DFT results

We ran WC on TaVC2 (P-6) and found that its E_form is -0.05 eV per atom.

We ran DFT (PBEsol) on ZnCuO2 (P4/mmm) and found that its E_form is -0.92 eV per atom.

When lithium aluminum disulfide (LiAlS2) (P3m1) is calculated with SevenNet-l3i5 (machine-learned potential), the E_form is -0.92 eV per atom.

We ran PET-MAD-S 1.6 (machine-learned potential) on KAgSnF6 (F-43m) and found that its E_form is -2.49 eV per atom.

We ran DFT (PBEsol) on CoPt3GeSi3 (Pm) and found that its E_form is -0.66 eV per atom.

We ran DFT (PBEsol) on PbCuHfO4 (I4mm) and found that its E_form is -1.94 eV per atom.

When TiMoN2 (P63/mmc) is calculated with DFT (r2SCAN), the E_form is -1.08 eV per atom.

We ran DFT (PBE) on ZrSSe (Cm) (remark: doubtful: it includes the strain energy of another functional's geometry) and found that its E_form is -1.45 eV per atom.

When Co4B3 (C2/c) is calculated with revTPSS (remark: doubtful: it includes the strain energy of another functional's geometry), the E_form is -0.30 eV per atom.

We ran MACE-MPA-0 (machine-learned potential) on CuMgO2 (P-6m2) and found that its E_form is -1.68 eV per atom.

We ran SevenNet-0 (machine-learned potential) on Mn3Co3Ni2 (P4mm) (remark: doubtful: it relaxed to a cell whose proportions differ from the given one's by over 8%) and found that its E_form is 0.09 eV per atom.

When In3Na5O4 (I4/mmm) is calculated with PBE+D4, the E_form is -0.91 eV per atom.

When Pd2CoNiO4 (P2/m) is calculated with DFT (r2SCAN) (remark: doubtful: it includes the strain energy of another functional's geometry), the E_form is -1.01 eV per atom.

When LuAlSi2O7 (C2/c) is calculated with DFT (PBEsol), the E_form is -3.05 eV per atom.

When TiNbAlC (P-6m2) (ordered, space group P-6m2, 0% unlike pairs) is calculated with DFT (PBEsol), the E_form is -0.68 eV per atom.

We ran DFT (PBE) on Pd2InSb (Pmma) and found that its E_form is -0.46 eV per atom.

When In4P3N (P-43m) is calculated with DFT (PBE), the E_form is -0.06 eV per atom.

We ran DFT (PBEsol) on Sc3In2GaN6 (P3m1) and found that its E_form is -1.00 eV per atom.

When HfTa3C4 (C2/m) is calculated with DFT (r2SCAN), the E_form is -0.87 eV per atom.

When LaLuY2O6 (P3m1) is calculated with DFT (PBE), the E_form is -3.50 eV per atom.

We ran PBE+D3(BJ) on spinel tin(IV) nitride (Fd-3m) and found that its E_form is -0.01 eV per atom.

We ran PET-OMat-S (machine-learned potential) on Ru4GeSi3 (R3) and found that its E_form is -0.51 eV per atom.

We ran PET-OMAD-S (machine-learned potential) on TiCu (R-3m) and found that its E_form is 0.07 eV per atom. Experimentally, TiCu (P4/nmm) has a formation enthalpy of -0.115 eV/atom (powder, calorimetry).

We ran DFT (PBEsol) on beta-silicon carbide and found that its E_form is -0.27 eV per atom. Experiment gives SiC (F-43m) a formation enthalpy of -62.7 kJ/mol (3C, 298 K).